First-principles data

| Compound | Space group | System | Method | Average volume per atom [Å³ per atom] | measured |
|---|---|---|---|---|---|
| silver bismuth ditelluride | R-3m, no. 166 | - | PBEsol | 28.1 | AgBiTe2 (P-3m1): volume = 29.89 Å³/atom (diffraction) |
| AgCd | Pm-3m | -2.4% uniaxial strain along [111] | r2SCAN | 18.5 | unstrained AgCd (Pm-3m): volume = 18.46 Å³/atom (diffraction) |
| ordered W0.5Mo0.5 | P4/nmm, no. 129 | - | PET-OMat-S (machine-learned potential) | 16.0 | - |
| zinc(II) oxide | - | at a pressure of 8 GPa | LDA | 10.9 | ZnO (P63mc) at ambient pressure: volume = 11.90 Å³/atom (293 K, diffraction) |
| rocksalt lead sulphide | - | at a pressure of 4.5 GPa | PBE | 25.1 | PbS (Fm-3m) at ambient pressure: volume = 25.98 Å³/atom (200 K, diffraction) |
| D022 tantalum trialuminide | - | - | PET-OMat-S (machine-learned potential) | 16.0 | volume = 15.75 Å³/atom (293 K, diffraction) |
| Cr3Si | Pm-3n | - | PET-OMAD-S (machine-learned potential) | 11.1 | volume = 11.81 Å³/atom (diffraction) |
| zincblende beryllium telluride | - | at a pressure of 1.5 GPa | PET-OMAD-S+D3(BJ) (machine-learned potential) | 20.8 | - |
| intermetallic TaRhW2 | P4/mmm, no. 123 | - | PET-OMat-S (machine-learned potential) | 16.3 | - |
| cesium titanium(IV) chloride | Fm-3m, no. 225 | biaxially strained by +0.8% in the (001) plane | r2SCAN | 30.7 | unstrained Cs2TiCl6 (Fm-3m): volume = 29.64 Å³/atom (diffraction) |
| maldonite (Au2Bi) | - | at a pressure of 2 GPa | PBEsol | 20.6 | Au2Bi (Fd-3m) at ambient pressure: volume = 20.87 Å³/atom (diffraction) |
| lithium zirconium nitride | P-3m1, no. 164 | - | LDA | 9.7 | - |
| potassium gold phosphide (K2AuP) | Cmcm, no. 63 | - | PBEsol | 27.3 | volume = 27.90 Å³/atom (diffraction) |
| intermetallic MgAg | R-3m, no. 166 | - | PBE+D4 | 18.2 | MgAg (Pm-3m): volume = 18.16 Å³/atom (diffraction) |
| indium(III) phosphide | - | -1.5% [001] uniaxial strain | PBE+D3 | 26.2 | unstrained InP (F-43m): volume = 25.03 Å³/atom (diffraction) |
| distrontium silicide | Pnma, no. 62 | - | PBEsol | 32.0 | volume = 33.35 Å³/atom (diffraction) |
| hafnium niobium nitride (HfNb2N3) | I4/mmm, no. 139 | - | PW91 | 11.3 | - |
| ordered CdTe0.25S0.75 | P-43m, no. 215 | - | LDA | 25.8 | - |
| D019 Ti3Ga | - | - | PET-OMAD-S (machine-learned potential) | 15.7 | volume = 16.54 Å³/atom (diffraction) |
| rocksalt potassium fluoride | - | - | LDA | 17.3 | volume = 19.11 Å³/atom (diffraction) |
| B11 ZrAg | - | at a pressure of 6 GPa | r2SCAN | 19.1 | ZrAg (P4/nmm) at ambient pressure: volume = 19.85 Å³/atom (diffraction) |
| cadmium(II) telluride | - | at a pressure of 8 GPa | LDA | 29.2 | CdTe (F-43m) at ambient pressure: volume = 34.01 Å³/atom (diffraction) |
| wurtzite BeO | P63mc | - | SevenNet-l3i5 (machine-learned potential) | 7.0 | volume = 6.90 Å³/atom (diffraction) |
| Na2Te | Fm-3m | -1.6% uniaxial strain along [110] | SCAN | 31.5 | unstrained Na2Te (Fm-3m): volume = 32.42 Å³/atom (diffraction) |